Simulation summary

monoclinic ordered In0.2Ga0.8P0.2Sb0.8 (Cm, monoclinic), (0 1 0) surface plane, 6.4 Å film | GGA-PBEsol | ionization potential 4.7 eV
rhombohedral B2NP (R3m, rhombohedral), (11-20) surface plane, 7.2 Å film | PW91 | ionization potential 5.0 eV
gamma-GaSe (R3m), sheet, 1 layer | PBE+D3(BJ) | ionization potential 5.9 eV [expt.: GaSe (P-6m2): ionisation energy = 5.4 eV (ultraviolet photoemission in ultrahigh vacuum)]
In2AsSb (Pmn21), (100) surface, 6.8 Å film | GGA-PBE | ionization potential 4.8 eV
Hg4ZnSe5 (R3m), (11-20) surface, 6.4 Å film | r2SCAN+D3(BJ) | ionization potential 5.6 eV
orthorhombic Ga3AsN2 (Cmc21, orthorhombic), (0 1 0) surface plane, 8.9 Å film | WC | ionization potential 5.2 eV
SnSe2, neutral Sn-on-Se antisite in a sheet, under +0.5% of biaxial strain in its plane, 36-atom cell | GGA-PBE (remark: doubtful) | ionization potential 5.5 eV
zinc-blende GaAs, (1 1 0) surface plane, 22.4 Å film | LDA | ionization potential 5.1 eV [expt.: ionisation energy = 5.4 eV (single crystal, (110) face, cleaved surface, photoelectric yield spectra)]
rhombohedral ordered In0.8Ga0.2P0.4As0.6 (R3m, rhombohedral), (11-20) surface plane, 6.3 Å film | PBE+D3 | ionization potential 5.0 eV
CaCdBr4 (P2/m), sheet, 3 layers | r2SCAN+D3(BJ)-ATM | ionization potential 7.7 eV
rhombohedral ordered SrS0.25Se0.75 (R-3m, rhombohedral), (10-10) surface plane, 5.0 Å film | GGA-PBEsol | ionization potential 3.5 eV
SnGe3 (P-3m1), (10-10) surface, 3.6 Å film, hydrogen-capped | GGA-PBEsol | ionization potential 4.7 eV
monoclinic ordered Hf0.5Zr0.5S2 (P2/m, monoclinic), freestanding sheet, 2 layers | HSE06@PBE | ionization potential 6.9 eV
monoclinic ordered Cd0.5Zn0.5Cl2 (C2/m, monoclinic), freestanding sheet, 2 layers | PBEsol+D3(BJ) | ionization potential 7.8 eV
orthorhombic MgHf2O5 (Cmcm, orthorhombic), (0 0 1) surface plane, 15.5 Å film | rSCAN | ionization potential 5.7 eV
Bi3SbTe6, Se(Te) defect (site 3 of 6) in a sheet, 1 in 12 | PBE0@PBE | ionization potential 5.9 eV
As2Se3 (C2/m), sheet, 1 layer | HSE06@PBE | ionization potential 5.4 eV
hexagonal LaCuOS (P-6m2, hexagonal), (11-20) surface plane, 8.0 Å film | GGA-PBE | ionization potential 3.4 eV
rhombohedral BiI3, freestanding sheet, 2 layers | r2SCAN+rVV10 | ionization potential 6.7 eV [expt.: BiI3 (R-3): ionisation energy = 6.3 eV (film, ultraviolet photoelectron spectroscopy)]
corundum-type In2O3 (R-3c), (0001) surface, 4.9 Å film | PBEsol+D3(BJ) | ionization potential 5.8 eV [expt.: In2O3 (Ia-3): ionisation energy = 8.15 eV]
rhombohedral ordered CdS0.5Se0.5 (R3m, rhombohedral), (11-20) surface plane, 4.3 Å film | GGA-PBE | ionization potential 5.9 eV
Janus SnSSe (P3m1), sheet, 4 layers | HSEsol (remark: doubtful: the run may have ended in a false, metastable or unconverged electronic or spin state) | ionization potential 6.8 eV
orthorhombic SnMgO2 (Aem2, orthorhombic), freestanding sheet, 2 layers | HSE06@PBE | ionization potential 5.4 eV
theta-Al2O3 (C2/m, monoclinic), (0 0 1) surface plane, 5.4 Å film | LDA | ionization potential 6.9 eV